DFT results

Within MS-PBEl, AlMo2W (P4/mmm) is found to have a D(E) averaged from about 0.2 eV below to about 0.2 eV above EF of 0.926 states/eV per atom and a mean carrier speed at the Fermi energy of 3.292 10⁵ m/s.
Within GGA-PBEsol, InLi2Ru (F-43m) is found to have a D(E) averaged from about 0.2 eV below to about 0.2 eV above EF of 0.528 states/eV per atom, a mean carrier speed at the Fermi energy of 4.326 10⁵ m/s, a polycrystalline shear modulus in the Voigt-Reuss-Hill approximation of 28.75 GPa, an isotropic Young's modulus in the Voigt–Reuss–Hill (VRH) scheme of 77.21 GPa, an elastic modulus C11 of 96.35 GPa and an elastic modulus C12 of 74.60 GPa.
Within LDA, MgPdZn2 (I4/mmm) is found to have a D(E) averaged from about 0.2 eV below to about 0.2 eV above EF of 0.212 states/eV per atom and a mean carrier speed at the Fermi energy of 10.42 10⁵ m/s.
Au3AgCu2 (P4/mmm) was studied in PBEsol+SOC, where its D(E) averaged from about 0.2 eV below to about 0.2 eV above EF equals 0.290 states/eV per atom.
GaMn (P2_13) (external pressure of 5 GPa) was studied in GGA-PBEsol, where its D(E) averaged from about 0.2 eV below to about 0.2 eV above EF equals 0.837 states/eV per atom, its spin polarisation in the vicinity of the Fermi level equals -18.30 % and its max. atomic spin moment ms equals 1.856 μ_B.
Within HSE, Ru4Al3Sn (Pmmm) (on the lattice of Ru4Al3Ge) is found to have a D(E) averaged from about 0.2 eV below to about 0.2 eV above EF of 0.488 states/eV per atom.
Within HISS+SOC, Zn3Al5 (Cmmm) is found to have a D(E) averaged from about 0.2 eV below to about 0.2 eV above EF of 0.269 states/eV per atom.
Within GGA-PBEsol, LuRu2Ga2B (P4/mmm) is found to have a D(E) averaged from about 0.2 eV below to about 0.2 eV above EF of 0.309 states/eV per atom, a polycrystalline shear modulus in the Voigt-Reuss-Hill approximation of 91.02 GPa, an isotropic Young's modulus in the Voigt–Reuss–Hill (VRH) scheme of 231.5 GPa, an elastic modulus C11 of 390.9 GPa, an elastic modulus C12 of 82.39 GPa and an elastic modulus C13 of 74.25 GPa.
Within vdW-DF3-opt2, OY4 (Pm-3m) (remark: doubtful) is found to have a D(E) averaged from about 0.2 eV below to about 0.2 eV above EF of 1.119 states/eV per atom.
ScMnAsO (P4/nmm) was studied in GGA-PBEsol, where its D(E) averaged from about 0.2 eV below to about 0.2 eV above EF equals 0.337 states/eV per atom, its spin polarisation in the vicinity of the Fermi level equals -31.28 % and its max. atomic spin moment ms equals 1.674 μ_B.
YMn2Si2 (I4/mmm) (on the lattice of ScMn2Si2) was studied in HSE, where its D(E) averaged from about 0.2 eV below to about 0.2 eV above EF equals 0.226 states/eV per atom, its spin polarisation in the vicinity of the Fermi level equals -24.61 % and its max. atomic spin moment ms equals 3.964 μ_B. Experiment gives unstrained YMn2Si2 (I4/mmm) an ordered moment of 2.4 μB (for Mn, 80 K, neutron powder diffraction).
Si3C (P3m1) (at 5 GPa) was studied in GGA-PBEsol, where its D(E) averaged from about 0.2 eV below to about 0.2 eV above EF equals 0.287 states/eV per atom, its mean carrier speed at the Fermi energy equals 6.520 10⁵ m/s, its isotropically averaged Drude plasma energy equals 5.136 eV, its Drude plasma frequency for light polarized in the basal plane equals 5.611 eV, its Drude plasma energy ħω_p along the c axis equals 4.023 eV and its directionally averaged resistivity–mean free path product equals 13.67 10⁻¹⁶ Ω m².